Computed values

HSE06 gives tetragonal ordered InP0.5As0.5 (P-4m2) (-3% biaxial strain in the (001) plane) a calculated lowest direct band-gap energy E_dir of 0.704 eV.

r2SCAN predicts that tetragonal Ga2AlYN4 (I-4) has a calculated lowest direct band-gap energy E_dir of 2.954 eV.

PBEsol predicts that VCoSi (F-43m) (-3% biaxial strain in the (001) plane) has a calculated lowest direct band-gap energy E_dir of 0.676 eV.

rev-vdW-DF2 predicts that tetragonal AgLiF2 (I4_1/amd) has a calculated lowest direct band-gap energy E_dir of 1.677 eV.

HSE06 predicts that orthorhombic ordered Sn0.25Si0.75O2 (Immm) has a calculated lowest direct band-gap energy E_dir of 5.710 eV.

In experiments on unstrained InAgS2 (chalcopyrite, I-42d), the band gap is 1.9 eV (298 K, low-temperature form). optB88-vdW predicts that chalcopyrite InAgS2 (-3% biaxial strain in the (110) plane) has a calculated lowest direct band-gap energy E_dir of 0.348 eV.

HSE06@PBE predicts that orthorhombic CdGeO2 (Pnma) has a calculated lowest direct band-gap energy E_dir of 2.934 eV.

PBE0@PBE predicts that MgHgS10 (C2/m) has a calculated lowest direct band-gap energy E_dir of 1.633 eV.

Experiment gives Ba0.5Sr0.5TiO3 (alloy, Pm-3m) a smallest direct gap of 3.96 eV (film, optical transmittance). PBEsol gives tetragonal ordered Ba0.5Sr0.5TiO3 (P4/mmm) (+4.5% shear strain between [110] and [001]) a calculated lowest direct band-gap energy E_dir of 1.895 eV.

r2SCAN predicts that Cd3SiGe2N6 (C2/m) has a calculated lowest direct band-gap energy E_dir of 1.735 eV.

HSE06@PBE predicts that natroxalate (NaCO2) (-0.5% uniaxial strain along [010]) has a calculated lowest direct band-gap energy E_dir of 5.277 eV.

GLLB-SC predicts that trigonal ordered MoS0.5Se1.5 (P3m1) (+3% biaxial strain in the (0001) plane) has a calculated lowest direct band-gap energy E_dir of 0.982 eV.